First-principles data

According to PET-OMAD-S (machine-learned potential), Cs₂ZrCl₄Br₂ (#12) has a G_H of 5.76 GPa, a Young's modulus E in the Hill approximation of 14.89 GPa, a Poisson's ratio ν_H in the Hill approximation of 0.293, a polycrystalline P-wave velocity of 2.266 km/s, a transverse sound velocity v_t of the polycrystalline aggregate of 1.226 km/s and a Debye temperature (elastic) of 128.7 K.
At the MACE-MPA-0 (machine-learned potential) level, ZnAl₂SnN₄ (#82) shows an E_form of -0.7 eV atom⁻¹.
According to DFT-r2SCAN, ordered Ga₀.₂Al₀.₈As₀.₆P₀.₄ (#160) has an electron effective mass m* of 0.33 m_e.
Experiment gives Ba3P2O8 (R-3m) a formation enthalpy of -4174 kJ/mol (298.15 K). At the WC level, mazorite (Ba₃P₂O₈) (remark: doubtful: it includes the strain energy of another functional's geometry) shows an E_form of -2.9 eV atom⁻¹.
At the DFT-PBEsol level, ScZn₃ (#194) shows a density of states within about 0.2 eV of the Fermi energy of 0.484 states/eV per atom.
At the HSE12s level, Mg₂InN (#194) shows a calculated electronic band gap of 0.0 eV.
According to DFT-r2SCAN, K₃AuI₂ (#139) has a wavenumber of the lowest-lying optical phonon at the Brillouin zone centre (negative if imaginary) of 21.13 cm^-1, an average high-frequency dielectric constant of 3.044, a n_avg (long-wavelength limit, mean over directions) of 1.745 and a birefringence n_∥ − n_⊥ relative to the optic axis of -0.011.
According to MACE-MPA-0 (machine-learned potential), KInSi₂O₆ (#15) has a G_H of 55.90 GPa, a Young's modulus E in the Hill approximation of 141.3 GPa, a highest Γ-point phonon frequency of the simulation cell of 981.8 cm^-1, a Poisson's ratio ν_H in the Hill approximation of 0.264, a polycrystalline P-wave velocity of 6.633 km/s and a transverse sound velocity v_t of the polycrystalline aggregate of 3.755 km/s.
According to DFT-PBEsol, Na2AuCoO4 (Cm) (+1.5% biaxial strain in the (100) plane) (remark: doubtful: it relaxed to a cell whose proportions differ from the given one's by over 8%) has a net spin moment of 0.0 Bohr magnetons per atom.
According to PET-OMat-S+D3(BJ) (machine-learned potential), CuAl3P2Se2 (P-4m2) has a stiffness matrix element C44 of 47.99 GPa, a Poisson's ratio ν_H in the Hill approximation of 0.300, a polycrystalline P-wave velocity of 5.948 km/s, a transverse sound velocity v_t of the polycrystalline aggregate of 3.179 km/s and a Debye temperature (elastic) of 384.9 K.
At the DFT-r2SCAN level, ordered CdSe₀.₇₅Te₀.₂₅ (#47) shows a calculated electronic band gap of 0.0 eV.
At the DFT-HSE06 level, RbNa₂AgS₂ (#58) shows a calculated electronic band gap of 3.1 eV.
At the DFT-HSE06 level, CuNiBi₂In₈ (#139) shows a cell volume per atom of 26 Å³ per atom.
According to MACE-MPA-0 (machine-learned potential), PtNi₃O₆ (#146) (remark: without LO-TO splitting) has a top zone-centre optical mode of 561 cm^-1.
At the SOGGA11 level, Nb₃MoS₈ (#160) (+3% isotropic strain within the (0001) plane) shows a density of states within about 0.4 eV of the Fermi energy of 0.703 states/eV per atom.
According to DFT-PBEsol, HfTi₂Mo (#71) has a calculated electronic band gap of 0.0 eV.
At the TM level, NbNiCo4 (F-43m) (remark: doubtful) shows a cell volume per atom of 12 Å³ per atom.
At the DFT-HSE06 level, Sr₂Mg₂CdAgSn₄ (#21) shows an E_form of -0.4 eV atom⁻¹.
At the r²SCANh level, K₂CaZn₂Te₄ (#12) (in the unit cell of K₂CaCd₂Te₄) shows a calculated minimum vertical band gap of 2.221 eV.
At the TASK level, Au₂GeSSe₂ (#44) shows a density of states within about 0.2 eV of the Fermi energy of 0.355 states/eV per atom.
When BiSBr (Pnma) is measured, the highest zone-centre phonon is 286.7 cm⁻¹ (Raman spectroscopy). According to MACE-MPA-0+D3(BJ) (machine-learned potential), BiSBr (P21/m) (remark: without LO-TO splitting) has a top zone-centre optical mode of 270 cm^-1.
At the DFT-r2SCAN level, WVC₂ (#157) (in the unit cell of WTiC₂) shows a bulk resistivity at room temperature of 66 micro-ohm cm.
According to DFT-PBEsol, Mo₂TiSi₃ (#38) has a bulk elastic modulus of 199 GPa.
According to evGW0@r²SCAN, tetragonal antiperovskite Li₂HOCl has a calculated electronic band gap of 9.0 eV.
At the DFT (LDA) level, ScHfN₂ (#166) shows an E_form of -2.6 eV atom⁻¹.
According to TPSS, FeCuN (#129) (external pressure of 4 GPa) has a density of states within about 0.2 eV of the Fermi energy of 0.930 states/eV per atom, a degree of spin polarisation around E_F of -41.57 % and a max. atomic spin moment m_s of 2.467 μB.
According to DFT-HSE06, ordered CdS₀.₂₅Se₀.₅Te₀.₂₅ (#115) has an E_form of -0.7 eV atom⁻¹.
At the r²SCAN+D3(BJ) level, SnCGeSi₅ (#25) (under +4.5% shear between [001] and [010]) shows a density of states within about 0.2 eV of the Fermi energy of 0.063 states/eV per atom.
At the AM05 level, Lu₂O₂Te (#164) shows a hole conductivity effective mass (directional harmonic mean) of 0.341 m_e.
At the r²SCAN+D3(BJ) level, SiHF₃ (#36) shows a wavenumber of the lowest-lying optical phonon at the Brillouin zone centre (negative if imaginary) of 39.49 cm^-1.
According to DFT-PBEsol, In₂Ge₂ScGaSe₆ (#5) has a cell volume per atom of 23 Å³ per atom.
At the HSE06+BSE level, RbYS2 (P-3m1) shows a n_BSE(589 nm) of 2.393.